Calculated properties

compound & space group & case & experiment & theory & remark & result \\
\hline
hexagonal Zn$_3$TlPAs$_2$ & P-6m2 & ε$_{biax}$ = +1% in the (0001) plane & - & optB88-vdW & - & electronic density of states near the Fermi level (within about 0.2 eV) 0.576 states/eV per atom; strain energy 1.637 meV/atom; mean in-plane stress (negative in compression) 0.816 GPa \\
hexagonal HfSiC$_2$ & P6$_3$mc & - & - & WC & - & harmonic average of the effective mass of holes over crystal directions 1.324 mₑ \\
ZrSSe & P-3m1 & on the lattice of SnSSe & - & PBE+D3(BJ) & doubtful: differences from other cells or methods may come from unequal k-meshes, smearings or other settings & single-crystal elastic constant C44 11.45 GPa \\
L21 Cu$_2$NiSn & - & - & Cu2NiSn (alloy, Fm-3m): formation enthalpy -0.1461 eV/atom (298 K, tin solution drop calorimetry) & r²SCAN+rVV10 & - & E$_f$ 0.05 eV per atom \\
monoclinic In$_3$As$_2$Sb & Cm & ordering with Cm symmetry, 44% of pairs unlike & - & PET-OMAD-S (machine-learned potential) & - & E$_f$ -0.14 eV per atom \\
rhombohedral ZnIn$_2$GeO$_6$ & R-3 & - & - & PBE & - & calculated E$_g$^dir 1.169 eV \\
cubic Mn$_3$NF$_{12}$ & Im-3m & - & - & PBE+U & - & volume per atom 14.0 Å³ per atom \\
orthorhombic NiCuGe$_2$ (nickel copper germanide) & Pnnm & - & - & RPBE & - & E$_f$ -0.08 eV per atom \\
rhombohedral SrAg$_4$SbBi & R3m & - & - & PBE & - & electronic density of states near the Fermi level (within about 0.2 eV) 0.189 states/eV per atom \\
Ag2S & Fm-3m & - & Ag2S (P21/c): formation enthalpy -32 kJ/mol (298 K, thermochemical tables) & PBEsol & - & E$_f$ 0.02 eV per atom \\
trigonal RbNaCO$_3$ & P3m1 & under uniaxial strain of -1% in the [0001] direction & - & HSE06@PBE & - & calculated E$_g$^dir 4.757 eV \\
hexagonal CrN (chromium nitride) & P-6m2 & [1-100], [11-20] shear strain component = +3.38% & - & LAK & - & electronic density of states near the Fermi level (within about 0.2 eV) 0.736 states/eV per atom; average v$_F$ 3.226 10⁵ m/s; strain energy 7.439 meV/atom; σ$_{shear}$ 8.612 GPa \\